Task: estimate the r2SCAN result for monoclinic MnAsTe (P21/c, No. 14).
Answer: site magnetic moment (max.) 3.98 μB, magnetic polarization J 0.65 T, absolute spin polarisation at the Fermi level 100 % and energy of the lowest non-ferromagnetic order relative to the ferromagnetic state 20 meV per magnetic atom

Q: What does r2SCAN give for cubic GaRuVTi (F-43m, No. 216)?
A: The site magnetic moment (max.) is 1.98 μB, the magnetic polarization J is 0.48 T, the absolute spin polarisation at the Fermi level is 34 % and the energy of the lowest non-ferromagnetic order relative to the ferromagnetic state is 22 meV per magnetic atom.

Task: estimate the r2SCAN+rVV10 result for Gd2BrCl3 (P-3m1).
Answer: site magnetic moment (max.) 7.30 μB, magnetic polarization J 1.16 T and energy of the lowest non-ferromagnetic order relative to the ferromagnetic state 0.0 meV per magnetic atom

Task: estimate the r2SCAN result for cubic GeV4S8 (remark: the magnetic order is undecided).
Answer: site magnetic moment (max.) 1.38 μB and magnetic polarization J 0.00 T
In experiments on it, the ordered moment is 0.5 μB (for V, neutron diffraction).

Q: What does r2SCAN give for cubic Co20Mn3B6 (Fm-3m, No. 225)?
A: The site magnetic moment (max.) is 3.47 μB, the magnetic polarization J is 1.54 T, the absolute spin polarisation at the Fermi level is 36 % and the energy of the lowest non-ferromagnetic order relative to the ferromagnetic state is 26 meV per magnetic atom.
Experimentally, Co20Mn3B6 (alloy, Fm-3m) has a saturation moment per atom of 0.6931 μB (6 K, SQUID magnetometry).

Task: estimate the r2SCAN result for Na5Ag2F8 (Cmmm) (remark: the magnetic order is undecided).
Answer: site magnetic moment (max.) 0.38 μB, magnetic polarization J 0.06 T, absolute spin polarisation at the Fermi level 89 % and energy of the lowest non-ferromagnetic order relative to the ferromagnetic state 0.0 meV per magnetic atom

Q: What does r2SCAN give for TiVCo4Ge2 (P4/mmm)?
A: The site magnetic moment (max.) is 1.23 μB, the magnetic polarization J is 0.61 T, the absolute spin polarisation at the Fermi level is 100 % and the energy of the lowest non-ferromagnetic order relative to the ferromagnetic state is 47 meV per magnetic atom.

Q: What does r2SCAN give for KCo2Se2 (I4/mmm)?
A: The site magnetic moment (max.) is 0.63 μB and the magnetic polarization J is 0.14 T.
In the lab, it shows an ordered moment of 0.72 μB (single crystal, for Co, SQUID-VSM magnetisation).

Task: estimate the r2SCAN result for orthorhombic BiInGd (Cmcm, No. 63).
Answer: site magnetic moment (max.) 7.08 μB, magnetic polarization J 0.00 T, absolute spin polarisation at the Fermi level 0.0 % and energy of the lowest non-ferromagnetic order relative to the ferromagnetic state -5 meV per magnetic atom

Task: estimate the r2SCAN+U result for monoclinic ZnCoSe2O6 (P21/c, No. 14).
Answer: site magnetic moment (max.) 2.62 μB, magnetic polarization J 0.00 T and energy of the lowest non-ferromagnetic order relative to the ferromagnetic state -9.9 meV per magnetic atom

Q: What does PBE give for triclinic Mn3S16 (P1, No. 1)?
A: The site magnetic moment (max.) is 2.67 μB, the magnetic polarization J is 0.00 T and the energy of the lowest non-ferromagnetic order relative to the ferromagnetic state is -21 meV per magnetic atom.

Q: What does r2SCAN give for NaMoBr4 (I41md)?
A: The site magnetic moment (max.) is 2.10 μB, the magnetic polarization J is 0.00 T and the energy of the lowest non-ferromagnetic order relative to the ferromagnetic state is -5 meV per magnetic atom.

Task: estimate the r2SCAN result for rhombohedral Co15Th2Li2 (R-3m, No. 166).
Answer: site magnetic moment (max.) 1.82 μB, magnetic polarization J 1.09 T, absolute spin polarisation at the Fermi level 66 % and energy of the lowest non-ferromagnetic order relative to the ferromagnetic state 163.7 meV per magnetic atom

Q: What does r2SCAN give for NiAs-type cobalt monoselenide (P63/mmc, No. 194)?
A: The site magnetic moment (max.) is 1.53 μB, the magnetic polarization J is 0.52 T, the absolute spin polarisation at the Fermi level is 6 % and the energy of the lowest non-ferromagnetic order relative to the ferromagnetic state is 12.8 meV per magnetic atom.

Task: estimate the r2SCAN result for tetragonal UAsTe (P4/nmm, No. 129) (remark: the magnetic order is undecided).
Answer: site magnetic moment (max.) 2.42 μB, magnetic polarization J 0.38 T, absolute spin polarisation at the Fermi level 82 % and energy of the lowest non-ferromagnetic order relative to the ferromagnetic state 1 meV per magnetic atom
In experiments on UAsTe (I4/mmm), the ordered moment is 1.29 μB (for U, neutron diffraction). In experiments on UAsTe (I4/mmm), the saturation moment per atom is 0.43 μB (magnetization).

Q: What does r2SCAN give for tetragonal Cu2LiF6 (P42/mnm, No. 136)?
A: The site magnetic moment (max.) is 1.07 μB and the magnetic polarization J is 0.00 T.

Task: estimate the r2SCAN result for LaGdRh2Sn4 (Amm2).
Answer: site magnetic moment (max.) 7.16 μB, magnetic polarization J 0.00 T, absolute spin polarisation at the Fermi level 0.0 % and energy of the lowest non-ferromagnetic order relative to the ferromagnetic state -7 meV per magnetic atom

Task: estimate the r2SCAN+U result for Cr2VF6 (P21/c).
Answer: site magnetic moment (max.) 3.12 μB, magnetic polarization J 0.51 T and energy of the lowest non-ferromagnetic order relative to the ferromagnetic state -3.8 meV per magnetic atom

Task: estimate the r2SCAN+U result for Rb7Mn2F11 (I4/mmm).
Answer: site magnetic moment (max.) 4.21 μB, magnetic polarization J 0.00 T and energy of the lowest non-ferromagnetic order relative to the ferromagnetic state -28 meV per magnetic atom

Task: estimate the r2SCAN result for monoclinic TiCrLi4O6 (C2, No. 5).
Answer: site magnetic moment (max.) 1.63 μB, magnetic polarization J 0.23 T and energy of the lowest non-ferromagnetic order relative to the ferromagnetic state 0.0 meV per magnetic atom

Q: What does r2SCAN give for monoclinic FeF4 (iron(IV) fluoride) (P21/c, No. 14)?
A: The site magnetic moment (max.) is 3.00 μB, the magnetic polarization J is 0.00 T and the energy of the lowest non-ferromagnetic order relative to the ferromagnetic state is -24 meV per magnetic atom.

Task: estimate the r2SCAN+rVV10 result for NiSnAs2O6 (R3).
Answer: site magnetic moment (max.) 1.63 μB, magnetic polarization J 0.00 T and energy of the lowest non-ferromagnetic order relative to the ferromagnetic state -8.1 meV per magnetic atom

Task: estimate the r2SCAN result for cubic FeCu2O4 (Fd-3m, No. 227).
Answer: site magnetic moment (max.) 3.45 μB, magnetic polarization J 0.33 T, absolute spin polarisation at the Fermi level 100 % and energy of the lowest non-ferromagnetic order relative to the ferromagnetic state 107 meV per magnetic atom

Task: estimate the r2SCAN result for Fe(CN)2 (P-31m).
Answer: site magnetic moment (max.) 3.39 μB, magnetic polarization J 0.00 T and energy of the lowest non-ferromagnetic order relative to the ferromagnetic state -4 meV per magnetic atom

Task: estimate the r2SCAN+U result for triclinic Mn2F5 (P-1, No. 2).
Answer: site magnetic moment (max.) 4.11 μB and magnetic polarization J 0.00 T

Q: What does r2SCAN+U give for rhombohedral K3NiF6 (tripotassium hexafluoronickelate) (R-3m, No. 166)?
A: The site magnetic moment (max.) is 2.23 μB and the magnetic polarization J is 0.21 T.

Q: What does PBE give for monoclinic VMnOF4 (Cc, No. 9)?
A: The site magnetic moment (max.) is 3.99 μB, the magnetic polarization J is 0.00 T and the energy of the lowest non-ferromagnetic order relative to the ferromagnetic state is -8 meV per magnetic atom.

Task: estimate the r2SCAN result for monoclinic TcLa2O5 (P21/m, No. 11).
Answer: site magnetic moment (max.) 1.47 μB, magnetic polarization J 0.00 T and energy of the lowest non-ferromagnetic order relative to the ferromagnetic state -138.2 meV per magnetic atom

Q: What does r2SCAN+U+rVV10 give for spinel dicobalt titanate (Fd-3m, No. 227)?
A: The site magnetic moment (max.) is 2.61 μB, the magnetic polarization J is 0.94 T and the energy of the lowest non-ferromagnetic order relative to the ferromagnetic state is 3 meV per magnetic atom.
When Co2TiO4 (alloy, Fd-3m) is measured, the ordered moment is 2.11 μB (for Co, 1.6 K, neutron powder diffraction).

Q: What does r2SCAN give for monoclinic ULaBa2O6 (P21/c, No. 14) (remark: the magnetic order is undecided)?
A: The site magnetic moment (max.) is 0.89 μB, the magnetic polarization J is 0.07 T and the energy of the lowest non-ferromagnetic order relative to the ferromagnetic state is 0.0 meV per magnetic atom.

Task: estimate the r2SCAN result for trigonal Eu2H3Br (P-3m1, No. 164) (remark: the magnetic order is undecided).
Answer: site magnetic moment (max.) 6.66 μB, magnetic polarization J 1.61 T and energy of the lowest non-ferromagnetic order relative to the ferromagnetic state 0.0 meV per magnetic atom

Q: What does r2SCAN+U give for Li3CrV2O6 (C2/m)?
A: The site magnetic moment (max.) is 2.41 μB, the magnetic polarization J is 0.00 T and the energy of the lowest non-ferromagnetic order relative to the ferromagnetic state is -56 meV per magnetic atom.